Calculated properties

PbCdF4 (P4/mmm) by DFT (PBEsol) -> formation energy per atom -2.3 eV per atom
trigonal ordered CdS₀.₂₅Se₀.₇₅ (P3m1, #156) by DFT (PBEsol) -> volume per atom 27 Å³/atom
SrCaY4O8 (F-43m), -2.4% biaxial strain in the (001) plane by HSE06 hybrid DFT -> theoretical E_gap 5.6 eV
Ag2Cu3 (I4/mmm) by EAM (force field) (remark: without LO-TO splitting) -> top zone-centre optical mode 214 cm⁻¹
Sc8AsP3S4 (R-3m) by r2SCAN meta-GGA -> ρ 3.677 g/cm³, mean nearest-neighbor separation 2.627 Å, cell length a 7.475 Å, unit-cell parameter c 18.36 Å, mean distance d_avg of the 6 nearest atoms from the S site 2.672 Å
cubic YPt₄Ag (F-43m, #216), on the lattice of CaPt4Ag by PBEsol+SOC -> DOS within ~0.2 eV of E_F 0.690 states/eV per atom
orthorhombic Co₂C (Pnnm, #58), -0.75% uniaxial strain along [100] by r2SCAN meta-GGA -> energy relative to the unstrained structure 0.360 meV per atom, applied uniaxial stress (σ > 0 for tension) -1.703 GPa
PbI2, sheet, +0.5% biaxial strain in its plane by DFT (PBEsol) -> electron band mass 0.25 m0
tetragonal Hf₂ReRh (P4/mmm, #123) by rSCAN -> volume per atom 17 Å³/atom
MgLaZn2In (C2) by TASK -> DOS within ~0.4 eV of E_F 0.424 states/eV per atom
C29H23OP (Cc), at 1 GPa by rVV10 -> volume per atom 9 Å³/atom; vs experiment: C29H23OP (Cc) at ambient pressure: volume 10.57 Å³/atom (273 K, diffraction)
tetragonal RuIn₃ (P4₂/mnm, #136), -0.8% uniaxial strain along [100] by r2SCAN meta-GGA -> theoretical direct gap E_g,dir 0.785 eV
L12 Fe₃Ga (Pm-3m, #221), +1.5% uniaxial strain along [111], other dimensions held by WC -> total magnetic moment per atom 1.8 μB/atom
CuSiO3 (Pmma), -2.4% biaxial strain in the (001) plane by PBE0 (remark: not the ground state) -> total magnetic moment per atom 0.2 μB/atom
cubic TiNi₄Ag (F-43m, #216), at 10 GPa by DFT (PBEsol) -> R at 589 nm 61.09 %, refractive index at 589 nm 2.999, k (589 nm) 3.853, refractive index at 193 nm 0.954, k (193 nm) 1.882
HfSe3 (Cmcm) by r²SCAN+D3(BJ) -> ρ 7.238 g/cm³, mean nearest-neighbor separation 2.529 Å, cell length a 5.390 Å, unit-cell parameter b 19.03 Å, unit-cell parameter c 3.716 Å, mean distance d_avg of the 8 nearest atoms from the Hf site 2.753 Å